Task: estimate the RPBE result for ScHfGe₄ (space group Amm2) (compare: mixture).
Answer: V_RPBE 18.79 A^3/atom and RPBE formation energy -0.487 eV atom⁻¹

Task: estimate the RPBE result for NbIrGe (space group Pnma) (compare: structure).
Answer: V_RPBE 16.09 A^3/atom and RPBE formation energy -0.508 eV atom⁻¹
Experimentally, it has a volume of 15.52 Å³/atom (diffraction).

Q: What does RPBE give for ZrTa₂B₄ (space group Immm) (compare: mixture)?
A: The V_RPBE is 11.03 A^3/atom and the RPBE formation energy is -0.870 eV atom⁻¹.

Q: What does RPBE give for YNiGe3 (space group Cmmm) (compare: mixture)?
A: The V_RPBE is 18.78 A^3/atom and the RPBE formation energy is -0.545 eV atom⁻¹.